Mg₂Cd₂TeSe₃ (space group Pm) was studied in DFT (r2SCAN), where its volume equals 29.1 Å3/atom.

Within DFT (r2SCAN), Zr₃GaC (space group Cmcm) is found to have a volume of 17.8 Å3/atom.

Pt₃Pd₂In (space group Fddd) ((001) plane strained biaxially by -3%) was studied in DFT-PBEsol, where its volume equals 15.2 Å3/atom.

Within DFT (r2SCAN), In₅AlP₄Sb₂ (space group P3m1) is found to have a volume of 27.8 Å3/atom.

Within DFT-PBEsol, In₃AlP₃As (space group P3m1) is found to have a volume of 24.7 Å3/atom.

ordered PtS₁.₅Te₀.₅ (space group P1̄) (at 2 gigapascals) was studied in OFR2, where its volume equals 19.4 Å3/atom.

When unstrained Na2H16SO12 (P-1) is measured, the volume is 8.45 Å³/atom (293 K, diffraction). Within rVV10, Na2H16SO12 (space group P-1) (+0.75% biaxial strain in the (001) plane) is found to have a volume of 8.7 Å3/atom.

Co₅NiAl₆ (space group Cmmm) was studied in PET-OMat-S (machine-learned potential), where its volume equals 11.7 Å3/atom.

NbTeSe (space group P-3m1) was studied in HSE06+D3(BJ), where its volume equals 22.1 Å3/atom.

Measurements on BaCrF6 (R-3m) find a volume of 13.83 Å³/atom (diffraction). Within DFT (r2SCAN), BaCrF₆ (space group R3̄m) (collinear AFM, moments changing sign from one (101̄0) plane to the next) is found to have a volume of 13.8 Å3/atom.

Within SevenNet-l3i5 (machine-learned potential), Mg₂ZrTiNi₄Bi₄ (space group I4̄) is found to have a volume of 20.4 Å3/atom.

HfVNi₄ (space group Pmmn) was studied in DFT (r2SCAN), where its volume equals 12.6 Å3/atom.